compound	space group	case	observed	method	remark	result
lanthanum ruthenium phosphide (LaRu2P2)	I4/mmm, No. 139	-	-	r²SCAN	-	density of states within about 0.2 eV of the Fermi level 0.455 states/eV per atom
Mn2P2S3Se3	R3, No. 146	-	-	r2SCAN+rVV10	-	volume 21.8 Å³/atom
SnSiO4	Cmmm, No. 65	+4.5% shear strain between [001] and [010]	-	r²SCAN	-	mean electron effective mass 0.30 m_e
ZnTiCS	R3m	-	-	SevenNet-l3i5 (machine-learned potential)	-	bulk modulus 54 GPa
TaNb7C4N4	C2, No. 5	-	-	r²SCAN	-	formation energy -0.85 eV/atom
GeSi3O8	C2/m, No. 12	+1% uniaxial strain along [001]	-	LDA	-	longest distance from Si to its first shell of neighbours 1.834 Å; mean transverse strain -0.305 %
AuCu3-type LaPd3	-	-3% biaxial strain in the (001) plane	-	r²SCAN	-	lowest optical phonon at the zone centre (negative if imaginary) 90.38 cm⁻¹
Zn3S2Se	P63mc	-	-	Stillinger-Weber (force field)	-	volume 20.9 Å³/atom
LiI	Fm-3m	at 2 GPa	LiI (Fm-3m) at ambient pressure: band gap = 6.0 eV	HSE06@PBE	-	computed band gap 5.29 eV
Fe-Co-Ga compound Fe2Co3Ga	P4/mmm, No. 123	-1.5% biaxial strain in the (100) plane	-	PBEsol	doubtful	energy relative to the unstrained cell 3.834 meV/atom
elpasolite CLYC	-	-	volume = 28.82 Å³/atom (diffraction)	PBEsol	-	volume 27.8 Å³/atom
Ca2BiTaO6	P21/c	-	-	PBE0	-	computed smallest direct gap 1.605 eV
Mg2HgS2Se	P3m1	-	-	MACE-MPA-0 (machine-learned potential)	-	shear modulus (Hill average) 14.45 GPa; Young's modulus (Hill average) 39.50 GPa; elastic constant C11 75.10 GPa; elastic constant C12 38.58 GPa; elastic constant C13 34.84 GPa; elastic constant C33 78.14 GPa
yttrium tantalum oxide (Y3TaO7)	Cmcm, No. 63	on the lattice of Sc3TaO7	-	PBEsol	-	mean electron effective mass 1.06 m_e
hafnium molybdenum nitride (HfMoN2)	P-6m2, No. 187	-2% biaxial strain in the (0001) plane	-	PBEsol	without LO-TO splitting	highest zone-center phonon frequency 510 cm-1
potassium mercury bismuth antimonide (K2Hg2BiSb)	P-6m2, No. 187	-	-	MACE-MPA-0+D3(BJ) (machine-learned potential)	doubtful: it relaxed to a cell whose proportions differ from the given one's by over 8%; without LO-TO splitting	highest zone-center phonon frequency 123 cm-1
Te2MoS9	Cmmm	-	-	PBE	-	formation energy 0.30 eV/atom
fluorite-type strontium chloride	Fm-3m, No. 225	-	Poisson's ratio = 0.292, longitudinal speed of sound = 4.152 km/s (fluorite, single crystal, 300 K, isotropic Hill average from single-crystal elastic constants, ultrasonic pulse), transverse speed of sound = 2.116 km/s (fluorite), Debye temperature = 224 K (fluorite, calorimetric, from low-temperature specific heat)	PW91	-	Poisson's ratio (Hill average) 0.330; longitudinal speed of sound in a polycrystal 4.271 km/s; transverse speed of sound in a polycrystal 2.150 km/s; elastic Debye temperature 233.3 K
hexagonal Na3Sb	P63/mmc	+3% uniaxial strain along [1-100]	-	PBEsol	-	lowest optical phonon at the zone centre (negative if imaginary) 41.64 cm⁻¹
Cd2TiSnO6	R3	+1% biaxial strain in the (0001) plane	-	PBEsol	-	computed smallest direct gap 2.221 eV
MoSTe	R3m, No. 160	at 2 GPa	-	GW (G₀W₀@PBEsol)	-	computed smallest direct gap 1.888 eV
PZT 50/50	Pmm2, No. 25	+2.25% biaxial strain in the (010) plane, other dimensions held	-	revPBE	-	computed smallest direct gap 2.409 eV
palladium cobalt nickel oxide (Pd2CoNiO4)	P2/m, No. 10	-3% uniaxial strain along [001]	-	PBEsol	-	longest distance from Pd to its first shell of neighbours 1.954 Å; mean transverse strain 1.228 %
Ti2CN	R-3m, No. 166	+4.5% uniaxial strain along [1-100], other dimensions held	-	PET-MAD-S 1.6 (machine-learned potential)	-	energy relative to the unstrained cell 28.72 meV/atom; uniaxial stress, positive in tension 19.93 GPa